theta-Al2Cu in I4/mcm, (101) surface, 7.5 Å film / PBEsol / mean distance to the nearest neighbour: 2.487 Å / distance between the film's outermost nuclei: 6.167 Å / shortest distance between two atoms: 2.432 Å
ZnSnO3 in C2/m, (001) surface, 15.3 Å film / PBE / theoretical smallest direct gap: 1.671 eV [observed: bulk ZnSnO3 (R-3): band gap = 3.7 eV (powder, optical absorption)]
GaAl$_4$P$_5$(11$\bar{2}$0) slab in R3m, 3.9 Å thick film / SCAN / electron affinity: 3.7 eV
LaNi$_4$Al in P$\bar{6}$m2 / r2SCAN+rVV10 / density of states within about 0.4 eV of the Fermi level: 0.633 states/eV per atom
GeSiO$_4$ in C222$_1$ / PBE / volume: 15 Å³ per atom
Hf$_2$S$_2$SeTe in P3m1, substitutional Sc on the Hf site (3-fold site), dopant: Sc, 12.5% / PBEsol (remark: doubtful: the average over energy may be far from the value at the Fermi level itself, and can even change the other way) / density of states within about 0.4 eV of the Fermi level: 0.140 states/eV per atom
TaSi$_2$(001) slab in I4/mmm, 8.2 Å thick film / r2SCAN (remark: doubtful: it includes the strain energy of another functional's geometry) / surface energy: 2.0 J/m²
Mg$_2$Zn$_3$O$_5$ in Imm2, substitutional N on the O site (next to 3 Mg and 1 Zn), dopant: N, 20% / HSE06 (remark: doubtful: the run may have ended in a false, metastable or unconverged electronic or spin state) / theoretical widest gap near the Fermi level: 1.963 eV / theoretical gap between filled and empty levels: 0.000 eV / net spin moment of the cell: 0.500 μB / largest spin moment on one atom: 0.286 μB [observed: Zn0.6Mg0.4O (alloy, wurtzite, P63mc): optical gap = 4.35 eV (film, 298 K, approximate, excitonic absorption edge, barrier layers, optical transmittance)]
GeSiN2O in Cm, (010) surface, 6.0 Å film / HSEsol / ionization potential: 7.6 eV
Mo$_2$Ni$_3$P(10$\bar{1}$0) slab in P6$_3$/mmc, 8.1 Å thick film / LDA / work function: 5.0 eV
Ta$_2$O$_5$(110) slab in Cmmm, 7.4 Å thick film / PBE / surface energy: 0.5 J/m²
NbWV$_2$O$_8$ in Cmm2, neutral Nb-on-vanadium antisite defect (site 2 of 2), supercell of 24 atoms / PBEsol / mean outward shift of the defect site's first shell of neighbours: 0.073 Å / largest shift of a host atom: 0.132 Å
LiIrAl$_2$ in Fm$\bar{3}$m, neutral Li vacancy, supercell of 32 atoms / PBE / density of states within about 0.4 eV of the Fermi level: 0.391 states/eV per atom
zinc-blende BeTe(110) slab, 7.9 Å thick film / LDA / ionization potential: 5.6 eV
ScGaIn2O6 in R3 / MACE-MPA-0 (machine-learned potential) / bulk modulus: 164 GPa
Cr$_2$AlAs(100) slab in P2$_1$, 4.7 Å thick film / PBE / net magnetic moment: 0.0 μB per atom
MoGeSi in I4mm, Ga substituting for Ge, 1 in 9 / PBEsol (remark: doubtful) / density of states within about 0.4 eV of the Fermi level: 0.204 states/eV per atom
BiSbSe$_3$ in R3m, isolated sheet, 3L / PBE+D3(BJ) (remark: doubtful) / electron affinity: 5.1 eV
Hf$_3$Zr$_2$N$_5$ in R$\bar{3}$m, neutral Zr vacancy, supercell of 30 atoms / PBE / density of states within about 0.4 eV of the Fermi level: 0.269 states/eV per atom
In$_2$SeS in Cm / PET-OMat-S+D3(BJ) (machine-learned potential) / volume: 28 Å³ per atom
Zr$_3$Ta$_2$C$_5$ in R$\bar{3}$m / PET-OMAD-S (machine-learned potential) / bulk modulus: 248 GPa
Zr2CS MAX phase in P63/mmc, neutral C-on-S antisite, 32-atom cell / PBEsol / density of states within about 0.4 eV of the Fermi level: 0.234 states/eV per atom
Li$_2$MnF$_6$ in P4$_2$/mnm, neutral Li vacancy, supercell of 36 atoms / PBEsol+U / net spin moment of the cell: 11 μB / largest spin moment on one atom: 2.844 μB
NbSSe, substitutional Br on the Se site in a sheet, dopant: Br, 25% / PBEsol / height between the outermost atoms: 3.264 Å / mean distance from the doped site to its 3 nearest neighbours: 2.673 Å / change in area per atom: -0.162 %
Ti$_2$CoAl$_3$ in P4mm / PBEsol / bulk modulus: 127 GPa
KAgBr2 in P-3m1, (10-10) surface, 7.3 Å film / r2SCAN / mean distance to the nearest neighbour: 2.925 Å / distance between the film's outermost nuclei: 5.717 Å / shortest distance between two atoms: 2.813 Å
MnP-type RhGe / AM05 (remark: doubtful: it includes the strain energy of another functional's geometry) / formation energy: -0.6 eV per atom [observed: formation enthalpy = -110 kJ/mol, or -0.59 eV per atom (by direct synthesis calorimetry)]
CdZn$_3$O$_4$ in P3m1 / HSEsol / theoretical widest gap near the Fermi level: 1.549 eV / theoretical gap between filled and empty levels: 1.549 eV [observed: CdZn3O4 (alloy, P63mc): band gap = 2.46 eV (film, near-band-edge luminescence)]
Ga$_3$AlO$_6$ in R3, neutral Ga-on-Al antisite defect, supercell of 40 atoms / PBE / theoretical widest gap near the Fermi level: 2.919 eV / theoretical gap between filled and empty levels: 2.919 eV [observed: Al0.5Ga1.5O3 (alloy, monoclinic beta, C2/m): band gap = 5.15 eV (film, XPS energy loss onset)]
MgCdS$_2$(11$\bar{2}$0) slab in P3m1, 8.1 Å thick film / PBEsol / electron affinity: 3.9 eV
Sc$_2$InAlO$_6$ in Cm / PBEsol / mean electron effective mass: 0.41 electron masses
InP, thin film exposing the (110) face, approximately 8 Å thick, with As on the outermost P sites / HSE06 / ionization potential: 5.3 eV